Calculated properties

* fct CoPt: EAM (force field) bulk modulus 236 GPa
* HfSiN2O [Cc]: MACE-MPA-0 (machine-learned potential) bulk modulus 121 GPa
* Hf2SnSiO8 [Pmmm]: SevenNet-0 (machine-learned potential) bulk modulus 223 GPa
* orthorhombic ZnInAlO4 [Imma]: MACE-MPA-0+D3(BJ) (machine-learned potential) bulk modulus 169 GPa
* wurtzite InN [P63mc]: PET-MAD-S 1.6 (machine-learned potential) bulk modulus 139 GPa; vs measured: bulk modulus 126 GPa (powder)
* CsPbCl2Br perovskite [P4/mmm]: DFT (PBE) bulk modulus 21 GPa
* monoclinic ordered YIn0.5Al0.5N2 [P2/m]: DFT (PBEsol) bulk modulus 184 GPa
* AgAuSe [Cmcm]: optB88-vdW (remark: doubtful: it relaxed to a cell whose proportions differ from the given one's by over 8%) bulk modulus 48 GPa